formula	symmetry	case	functional	calculated band gap [eV]	experimental value
InGeTe3	P-31m	-	HSE06+D3(BJ)	0.7	-
Ti4Ni4In2BiSb	I-4	under biaxial strain of -1.5% in the (001) plane, other dimensions fixed	GW (G₀W₀@r2SCAN)	0.8	-
Sc2SbS	R3m	-	HISS	0.0	-
WRu3	Pmm2	-	HISS+SOC	0.0	-
Lu2N	P-3m1	-	HSE06 hybrid DFT	0.0	-
YGaO2S	P4mm	in the unit cell of YAlO2S	HSE06 hybrid DFT	3.8	-
AgBiOSe	P4/nmm	(110)-plane biaxial strain: +3%	optB86b-vdW	0.3	unstrained AgBiOSe (P4/nmm): band gap 0.96 eV (powder, optical characterization)
Pb4Cd2Se5Te	P-3m1	under biaxial strain of +1.5% in the (0001) plane, other dimensions fixed	DFT (PBEsol)	0.3	-
beta-platinic oxide	Pnnm	uniaxial [001] strain of -4.5%, laterally clamped	HSE06 hybrid DFT	2.2	PtO2 (P-3m1): band gap 1.3 eV (film, optical)
HfGaZn	Imma	in the unit cell of HfGaAl	HISS	0.0	-
fcc copper	-	-	HSE06 hybrid DFT	0.0	band gap 0 eV (a metal, no gap)
SnGe7Si4	P1	(001)-plane biaxial strain: +0.8%	GFN1-xTB (tight binding)	0.2	-
Cd2AlBiO6	R3	-	r2SCAN0	2.9	-
KNa2AsS4	I-42m	-	HSE06 hybrid DFT	3.2	-
AsFCl2	Cm	P = 3 GPa	DFT-LDA	2.7	-
AlInO2	I4mm	+1% axial strain in the [110] direction	HSE06 hybrid DFT	3.3	-
InAgZn	P-6m2	-	LDA (VWN)	0.0	-
La4In3Ga	R-3m	-	DFT (PBEsol)	0.0	-
CrFe4Co	F-43m	in the unit cell of CrFe4Pd	HSEsol	0.0	-
Pb3SnSeTe3	P4/mmm	-	OFR2	0.0	-
zinc indium telluride	R3m	-	HSEsol	0.6	ZnIn2Te4 (phase not stated): band gap 1.41 eV (85 K, indirect, unpolarized reflection)
Cs3KAu2AsP	Pm	(001)-plane biaxial strain: -1%	DFT-LDA	0.7	-
CuNCO	Cmcm	-	TPSSh	2.4	-
Ba4CaTe5	I4/mmm	-	LDA (VWN)	1.4	-